Computed values

1. SrPdZn4 [P-6m2]: HSE12s volume 19.2 Å^3/atom
2. Zr5Te [Cmmm], at 8 GPa: HISS volume 21.1 Å^3/atom
3. AcGaF6 [R-3m], at 4 GPa: r2SCAN+SOC volume 12.4 Å^3/atom
4. CaC2N2Se2 [C2/c], +2.4% uniaxial strain along [010]: DFT (PBEsol) volume 18.3 Å^3/atom
5. ilmenite-type MnGeO3 [R-3]: r2SCAN meta-GGA volume 10.4 Å^3/atom; vs measured: MnGeO3 (Pbca): volume 12.20 Å³/atom (diffraction)
6. BaSe3 [C2/m]: DFT-LDA volume 27.9 Å^3/atom; vs measured: BaSe3 (P-421m): volume 28.15 Å³/atom (diffraction)
7. Sc6TaO12 [R-3]: HSE06 hybrid DFT volume 11.4 Å^3/atom
8. W2AlGaS8 [Cm]: HSE06 hybrid DFT volume 19.1 Å^3/atom
9. Ba2Mg2SeS3 [Pmm2], +1% uniaxial strain along [001]: r2SCAN meta-GGA volume 26.4 Å^3/atom
10. K2PdCl3Br [Amm2]: DFT (PBEsol) volume 29.6 Å^3/atom
11. NbPt2 [Immm]: DFT (PBEsol) volume 15.5 Å^3/atom; vs measured: volume 15.60 Å³/atom (diffraction)
12. In2GaAlSb3P [Cm]: rMS-RPBEl volume 30.2 Å^3/atom
13. SrIn2I4 [C2/m], at 1 GPa: TM volume 38.5 Å^3/atom
14. RuRh4Al5 [P4/mmm]: MACE-MPA-0 (machine-learned potential) volume 13.5 Å^3/atom
15. BaSrSb [P4/nmm]: r2SCAN meta-GGA volume 40.7 Å^3/atom
16. Ta2N [P63/mmc]: r2SCAN meta-GGA volume 13.4 Å^3/atom
17. Pd2Cl5F3 [Cm]: PBE0 volume 19.9 Å^3/atom
18. Mg2NiCu [Fm-3m]: optPBE-vdW volume 14.9 Å^3/atom
19. Pd2InMg [Fm-3m]: r2SCAN meta-GGA volume 16.6 Å^3/atom
20. NaAsCO [R-3]: DFT (PBEsol) (remark: doubtful: two programs disagree under PBEsol) volume 18.3 Å^3/atom
21. Sc2AuIn [P4/mmm]: DFT (PBEsol) volume 20.3 Å^3/atom
22. SnPbTi2O6 [I4mm]: vdW-DF2 volume 14.8 Å^3/atom
23. PtSeO4 [I-4]: SCAN volume 13.4 Å^3/atom
24. Al3In5 [Amm2]: DFT (PBEsol) volume 22.5 Å^3/atom
25. KAlTe2 [C2/c]: r2SCAN meta-GGA volume 37.2 Å^3/atom
26. LiZn2InSe4 [I-42m]: MACE-MPA-0 (machine-learned potential) volume 25.2 Å^3/atom
27. Sn2Ge5Pb [R3m]: optB88-vdW volume 29.7 Å^3/atom
28. BaAlAu2Zn [I-4m2]: DFT-LDA volume 21.4 Å^3/atom
29. ordered MgS0.6Se0.4 [Cm], +2.4% biaxial strain in the (001) plane: r2SCAN meta-GGA volume 24.5 Å^3/atom
30. NiBiIn4 [P4/mmm]: r2SCAN meta-GGA volume 25.4 Å^3/atom
31. AgGaSn2 [P4/mmm]: r2SCAN meta-GGA volume 22.4 Å^3/atom
32. RuAl7 [Pmmm]: DFT (PBEsol) volume 15.2 Å^3/atom